Q: What does WC give for hexagonal diamond Si?
A: The calculated band gap is 0.35 eV.
In the lab, Si (P63/mmc) shows a band gap of 1.2 eV (4-layer polytype, optical transmission).

Task: estimate the DFT-LDA result for the (100) surface of Ti2VMoN2 in Imm2 (4.0 Å film).
Answer: calculated band gap 0.00 eV

Task: estimate the LDA (VWN) result for SnSiTe in No. 129.
Answer: calculated band gap 0.00 eV

Task: estimate the HSE03 result for a 2D sheet of 3R-MoSSe in No. 160 (3 layers).
Answer: calculated band gap 0.73 eV
Experiment gives MoSSe (P3m1) an optical gap of 1.78 eV (film, 1 layer, 0 K, photoluminescence of the neutral exciton).

Q: What does DFT-LDA give for the (001) surface of AlSc2N3 in I4/mmm (19.6 Å film) (remark: doubtful: the gap is so narrow that the bands may be crossed or inverted)?
A: The calculated band gap is 0.03 eV.

Q: What does rev-vdW-DF2 give for a 2D sheet of Sn3SSe5 in No. 8 (2 layers)?
A: The calculated band gap is 0.68 eV.
As measured, bulk Sn3SSe5 (alloy, P-3m1) has an optical gap of 1.41 eV (300 K, piezoreflectance).

Q: What does PBE0 give for NaLiCu2O4 in No. 2?
A: The calculated band gap is 3.07 eV.

Q: What does rVV10 give for a sheet of 3R-MoSe2 in R3m (4 layers)?
A: The calculated band gap is 0.77 eV.
Experiment gives MoSe2 (3-layer polytype, R3m) an optical gap of 1.4 eV (nanostructure, 2 layers, 4 K, photoluminescence).